Calculated properties

According to HSE06, Sc3CoNiPt (I4/mmm, tetragonal) (remark: doubtful) has a volume per atom of 17 Å³ per atom.

According to WC, CsAuCdSe2 (Cmme, orthorhombic) (+1.5% (001) biaxial strain) has a volume per atom of 30 Å³ per atom.

According to HSEsol, Sc2ZnCdSn2 (Amm2, orthorhombic) has a mean density of states in a window of roughly ±0.4 eV centred on EF of 0.337 states/eV per atom.

At the HSE06 level, TiRhNiCu (Pmmm, orthorhombic) (fixed HfRhNiCu cell) shows a mean density of states in a window of roughly ±0.2 eV centred on EF of 0.258 states/eV per atom and a maximum local spin moment of 0.087 μ_B.

At the MACE-MPA-0 (machine-learned potential) level, MgCoO2 (P4/mmm, tetragonal) (remark: not the ground state) shows a bulk modulus of 139 GPa.

At the PET-OMat-S (machine-learned potential) level, Sc2NiZn (Cmmm, orthorhombic) shows a volume per atom of 17 Å³ per atom.

According to LDA, AgAuCuNbTe4 (P222, orthorhombic) (remark: doubtful: it includes the strain energy of another functional's geometry) has an E_f of -0.2 eV per atom.

According to OFR2, beta-SrCN2 (R-3m) has a theoretical band gap Eg of 3.1 eV.

At the PET-OMat-S (machine-learned potential) level, Al2RuCu (Fm-3m, cubic) shows a bulk modulus of 159 GPa.

At the PET-OMat-S (machine-learned potential) level, Ga2Al4AsSb5 (P3m1) (remark: without LO-TO splitting) shows a highest optical phonon frequency at Γ of 343 cm^-1.

At the vdW-DF2 level, La2InN (P63/mmc, hexagonal) shows a mean density of states in a window of roughly ±0.2 eV centred on EF of 1.183 states/eV per atom.

At the LDA level, GeS2 (I-42d, tetragonal) (at 4 gigapascals) shows a volume per atom of 19 Å³ per atom. Measurements on GeS2 (I-42d) at ambient pressure find a volume of 22.88 Å³/atom (diffraction).

At the r2SCAN level, CaS3 (Aea2, orthorhombic) (-1.5% (001) biaxial strain) (remark: doubtful) shows a mean electronic dielectric constant ε∞ of 5.578 and a direction-averaged n(0) of 2.362.

According to PBEsol, Ba2SrPbSe4 (P2/m, monoclinic) has a volume per atom of 32 Å³ per atom.

According to PBEsol, AgHg2AlTe4 (I-42m, tetragonal) (at 3 gigapascals) (remark: without LO-TO splitting) has a highest optical phonon frequency at Γ of 318 cm^-1.

According to PBEsol, Pb3CdSe2Te2 (R3m, rhombohedral) has an E_f of -0.4 eV per atom.

According to rVV10, HfMo2Se5Te (Cm, monoclinic) (remark: without LO-TO splitting) has a highest optical phonon frequency at Γ of 307 cm^-1.

At the PET-OMat-S (machine-learned potential) level, ZrPtGe (F-43m, cubic) (-4.5% (001) biaxial strain) shows a strain energy of 50.95 meV/atom and a mean in-plane stress (negative in compression) of -9.306 GPa.

At the PBEsol+D3(BJ) level, CO2 (P42/mnm, tetragonal) (at 4 gigapascals) shows a lowest zone-center optical phonon frequency (negative if imaginary) of 153.2 cm^-1.

According to LDA, V3SnN (Pm-3m, cubic) has a mean density of states in a window of roughly ±0.2 eV centred on EF of 1.046 states/eV per atom, a G_VRH of 89.61 GPa, an E_Hill of 237.9 GPa, a stiffness matrix element C11 of 373.0 GPa, a stiffness matrix element C12 of 158.1 GPa and a stiffness matrix element C44 of 79.35 GPa.

According to HSE06+D3(BJ), Mg2V2IBr7 (Cm, monoclinic) (remark: not the ground state) has a magnetic moment per atom of 0.5 μ_B/atom.

According to RPA@r2SCAN, PtCu (Pm-3m) has an E_f of -0.1 eV per atom.

At the r2SCAN level, IrSnTe4 (C2/m, monoclinic) shows a cell parameter a of 13.38 Å, a lattice parameter b of 4.096 Å, a lattice parameter c of 7.235 Å, a D_calc of 7.948 g cm⁻³, a mean NN distance of 2.721 Å and a lattice angle β of the conventional cell of 120.1 degrees.

According to HSE12s, Ta2Cu (I4/mmm, tetragonal) has a theoretical band gap Eg of 0.0 eV.

According to RPA@r2SCAN, CdSiTeO6 (P312) has an E_f of -1.8 eV per atom.

According to PBEsol, Na2YLiI5Br (P1, triclinic) (remark: without LO-TO splitting) has a highest optical phonon frequency at Γ of 228 cm^-1.

According to AM05, TiNi (P4/nmm) has a volume per atom of 13 Å³ per atom. In experiments on TiNi (P21/m), the volume is 13.70 Å³/atom (diffraction).

According to HSE06, Tl2AgIrCl6 (P-3m1, trigonal) has a theoretical smallest direct gap of 3.532 eV.

At the mBEEF level, YInS2 (P63/mmc) shows a hole effective mass (harmonic mean over directions) of 0.348 m₀.

According to BEEF-vdW, Rb2MgCdAs2 (P-4m2, tetragonal) (remark: without LO-TO splitting) has a highest optical phonon frequency at Γ of 237 cm^-1.

According to PBEsol, Rb3Cu2I5 (Immm, orthorhombic) has a mean electronic dielectric constant ε∞ of 4.373 and a direction-averaged n(0) of 2.091.

According to r2SCAN, Gd3ZrO (P-4m2, tetragonal) (-4.5% [001] uniaxial strain, lateral dimensions fixed) (remark: doubtful: the cells may be in different spin or electronic states, so their differences needn't come from the stated change) has a mean density of states in a window of roughly ±0.4 eV centred on EF of 0.880 states/eV per atom, a highest Γ-point phonon frequency of the simulation cell of 455.3 cm^-1, a maximum local spin moment of 7.142 μ_B, a strain energy of 23.23 meV/atom and a uniaxial tensile stress (negative in compression) of -4.755 GPa.